TaVPt2Al2 in P-4m2 by BEEF-vdW (remark: doubtful: the gap is so narrow that the bands may be crossed or inverted) => calculated band gap 0.0 eV
BaWF6 in Fm-3m, -1% uniaxial strain along [001] by optB88-vdW => calculated band gap 0.0 eV
ZrMo₂Se₈ in C2/m by HSE06+D3(BJ) => calculated band gap 0.0 eV
Ba₂ZrSnO₆ in Fm3̄m, pressure: 4.5 GPa by WC => calculated band gap 4.3 eV [observed: BaZr0.5Sn0.5O3 (alloy, Pm-3m) at ambient pressure: band gap = 4.2 eV (UV-vis diffuse reflectance at room temperature)]
FrLi3S2 in P-3m1, +2% biaxial strain in the (10-10) plane, other dimensions held by DFT-HSE06 => calculated band gap 3.5 eV
LaHI₂ in R3m by rVV10 => calculated band gap 2.8 eV
MgK2ZnF6 in Fm-3m by GW (G0W0@r2SCAN) => calculated band gap 10.3 eV
RbCs₂Bi in Fm3̄m by DFT-HSE06 => calculated band gap 0.4 eV
In3Ga2P2As3 in C2 by TASK => calculated band gap 1.4 eV
BaMn₂Bi₂ in P3̄m1 by DFT-r2SCAN (remark: not the ground state) => calculated band gap 0.0 eV
MgYZn₄ in P6/mmm by DFT-HSE06 => calculated band gap 0.0 eV
CsVOBrCl₃ in P1 by DFT-HSE06 => calculated band gap 2.3 eV
PtSn₃S₇Se in R3m by MGGAC => calculated band gap 1.3 eV
Ge₅SSe₂Te₂ in Cm by DFT-r2SCAN => calculated band gap 0.4 eV
ordered AlAs₀.₇₅Sb₀.₂₅ in Amm2 by DFT-PBEsol => calculated band gap 0.7 eV
3R-Lu₂CCl₂ by optB88-vdW => calculated band gap 0.9 eV
Ta₂CrIr in P4/mmm, pressure: 4 GPa by DFT-HSE06 => calculated band gap 0.0 eV
Hf3ZrCN3 in Pm-3m, -0.8% biaxial strain in the (110) plane by DFT-HSE06 => calculated band gap 0.0 eV
ordered In₀.₄Al₀.₆Sb in R3m by GW (G0W0@r2SCAN) => calculated band gap 1.4 eV
Al3As2P in P3m1 by DFT-HSE06 => calculated band gap 2.1 eV
SrPd₄O₈ in R3̄m by DFT-HSE06 => calculated band gap 0.0 eV
NaIrF₆ in R3̄m by mTASK => calculated band gap 0.4 eV
Mg₄BrClI₆ in Cm by HSE06+D3 => calculated band gap 4.5 eV
Cu₃Rh₄Ge₂ in P3̄m1 by DFT-r2SCAN => calculated band gap 0.0 eV
MgCd2HgSe4 in Amm2 by MGGAC => calculated band gap 1.6 eV
Sr₂MgSe₃ in P3̄m1, in the unit cell of Sr₂MgS₃ by DFT-PBEsol => calculated band gap 1.7 eV
MgCd₂Se₃ in Cmc2₁ by DFT-HSE06 => calculated band gap 2.3 eV
NaLiSn2Br6 in R3 by DFT-r2SCAN => calculated band gap 3.2 eV
GaAlBAs3 in P3m1, at 5 GPa by DFT-HSE06 => calculated band gap 1.2 eV
Ti2W in I4/mmm, +3% biaxial strain in the (001) plane by DFT-PBEsol => calculated band gap 0.0 eV
HfTi₂GeO₈ in Cmmm, in the unit cell of HfSn₂GeO₈ by DD-RSH-CAM => calculated band gap 4.1 eV
wurtzite-kesterite Ag₂ZnSnS₄ by HISS => calculated band gap 2.4 eV